First-principles data

crystal, space group, system, experiment, functional, remark, calculated band gap [eV]
rhombohedral ordered Sc0.4In0.6N, R3m, -, -, HISS, -, 2.41
YbAl2Ge2, P-3m1, "(0001) surface, 6.7 Å film", -, HSE12s+SOC, doubtful, 0.63
orthorhombic Ni2AgCu5 (1 1 0), Pmm2, 6.2 Å thick film, -, GAM, -, 0.00
FrAgSnCl2F4, C2, -, -, HSE06, -, 4.37
monoclinic TiSnS3Se, Pm, -, -, rev-vdW-DF2, -, 0.19
orthorhombic TaW3 (0 1 0), Immm, 4.5 Å thick film, -, HISS, -, 0.00
monoclinic MgCd2O3 (0 1 0), Cc, 15.6 Å thick film, -, PBEsol, -, 0.87
orthorhombic UMoC2 (0 0 1), Pnma, 16.5 Å thick film, -, HSE06, -, 0.00
orthorhombic AgCu3 (0 0 1), Imma, 22.1 Å thick film, -, r²SCAN, -, 0.00
rhombohedral Pt3Te8, R-3, -, -, HSE06, -, 0.00
tetragonal RhCo2 (1 0 0), P4/nmm, 10.3 Å thick film, -, HSE06, -, 0.00
tetragonal ordered LaP0.2Sb0.8, I4/mmm, -, -, LDA, -, 0.00
monoclinic BeAs2 (0 0 1), P21/c, 11.0 Å thick film, -, MS2, -, 0.45
monoclinic AgSn2As3 (0 1 0), Cc, 6.4 Å thick film, -, HSE06, -, 0.00
trigonal ordered Rb0.5K0.5AgTe, P-3m1, -, -, HSE12s, -, 1.38
tetragonal AgAlO2, I-42d, -, AgAlO2 (Pna21): band gap 2.83 eV, evGW@r²SCAN, -, 2.99
tetragonal Ru2CoAl2 (0 0 1), I4/mmm, 14.0 Å thick film, -, HISS, -, 0.00
orthorhombic SrAgAl2Si (0 1 0), Imm2, 10.9 Å thick film, -, r²SCAN+SOC, -, 0.00
SrAl2H2, -, "(11-20) slab, thickness of about 14 Å, with substitution of the outermost H by O", -, r²SCAN, -, 0.00
tetragonal CoNiCu3, I4mm, -, -, PBEsol, -, 0.00
tetragonal Ni2AuCu (1 1 0), P4mm, 5.7 Å thick film, -, BEEF-vdW, -, 0.00
tetragonal Fe5Co4Ni (1 0 1), P4/m, 10.3 Å thick film, -, PBEsol, -, 0.00
trigonal Ba2NH, P-3m1, -, -, r²SCAN, -, 1.82
AlGaTe5, P1, -, -, r²SCAN+D3(BJ), -, 0.80
trigonal InSiS3, P-31m, "two-dimensional (2D) nanosheet, 3 ML", -, HSE12s, -, 2.59
orthorhombic AgInTe2 (0 1 0), Pna21, 9.1 Å thick film, bulk AgInTe2 (I-42d): band gap 1.03 eV, N12-SX, -, 1.92
orthorhombic Sc3CoCu2 (0 1 0), Cmmm, 6.7 Å thick film, -, HSE06, -, 0.00
monoclinic NbWO5, C2/c, -, -, WC, -, 0.00
tetragonal Ta3Ge2 (1 0 0), P4/mbm, 13.6 Å thick film, -, WC, -, 0.00
orthorhombic Pt3Sn2, Pnma, -, -, HSE06, -, 0.00
monoclinic Nb2Ti3C5 (1 0 0), C2/m, 4.4 Å thick film, -, HISS, -, 0.00
orthorhombic KInSe, Cmcm, -, -, HSE06, -, 0.57